crystal & symmetry & system & method & remark & atomic volume [A^3/atom] & experimental value \\
\hline
tetragonal W$_{2}$IrRu & P4/mmm & - & DFT (PBEsol) & - & 15 & - \\
tetragonal ZnSe & P4$_{2}$/mnm & - & PET-OMAD-S (machine-learned potential) & - & 24 & ZnSe (F-43m): volume = 22.55 Å³/atom (diffraction) \\
tetragonal AlPO$_{4}$ & I$\bar{4}$ & - & MACE-MPA-0 (machine-learned potential) & - & 16 & volume = 12.94 Å³/atom (diffraction) \\
tetragonal BaAuGa$_{2}$Si & I4mm & - & HSE06 hybrid DFT & - & 22 & - \\
rhombohedral Bi$_{2}$ScAlO$_{6}$ & R3 & - & r2SCAN meta-GGA & - & 12 & - \\
orthorhombic AlSbO$_{4}$ & Cmcm & - & r2SCAN meta-GGA & - & 12 & - \\
tetragonal TiRhAg$_{2}$ & I4/mmm & under 4.5 GPa pressure & HSE06 hybrid DFT & - & 15 & - \\
hexagonal LuHBr$_{2}$ & P6$_{3}$/mmc & - & r²SCAN+D3(BJ) & - & 21 & - \\
rhombohedral Sc$_{2}$BiSe & R$\bar{3}$m & - & DFT (PBEsol) & - & 23 & - \\
tetragonal BaSn$_{2}$S$_{3}$ & I4/mmm & - & DFT-LDA & - & 26 & BaSn2S3 (P21/m): volume = 26.70 Å³/atom (diffraction) \\
cubic TiAgZnAl & F$\bar{4}$3m & - & r²SCAN+SOC & - & 16 & - \\
tetragonal ordered ZnSe$_{0.5}$Te$_{0.5}$ & I$\bar{4}$2d & - & PBEsol+D3 & - & 24 & - \\
monoclinic ordered Sb$_{2}$S$_{0.5}$Se$_{0.5}$Te$_{2}$ & Cm & - & rVV10 & - & 31 & - \\
cubic TaNi$_{2}$Ga & Fm$\bar{3}$m & - & HSE06 hybrid DFT & - & 13 & volume = 13.05 Å³/atom (diffraction) \\
monoclinic La$_{3}$Tl$_{2}$Al & C2/m & - & HSE03 & - & 30 & - \\
trigonal ordered HfSeTe$_{0.75}$S$_{0.25}$ & P3m1 & - & r²SCAN+D3(BJ) & - & 27 & - \\
tetragonal Al$_{3}$PAs$_{2}$ & I$\bar{4}$m2 & - & PET-OMat-S (machine-learned potential) & - & 23 & - \\
Ca3Al2GaSi2NbO14 & C2 & - & r2SCAN meta-GGA & - & 12 & - \\
tetragonal ZrIr$_{2}$Zn & P4/mmm & - & DFT (PBEsol) & - & 15 & - \\
cubic Sc$_{2}$RhZn & Fm$\bar{3}$m & - & optPBE-vdW & - & 18 & - \\
Sn3O4 & P21/c & - & vdW-DF3-opt1 & - & 16 & - \\
LaMnBiO6 & P312 & - & r2SCAN meta-GGA & not the ground state & 14 & - \\
4H-ZnS & - & under uniaxial strain of -1% in the [11$\bar{2}$0] direction & DFT (PBEsol) & - & 19 & unstrained ZnS (4-layer polytype, P63mc): volume = 19.81 Å³/atom (diffraction) \\
trigonal BaIrPdO$_{6}$ & P312 & -1.6% equibiaxial strain in (0001) & MS1 & - & 15 & - \\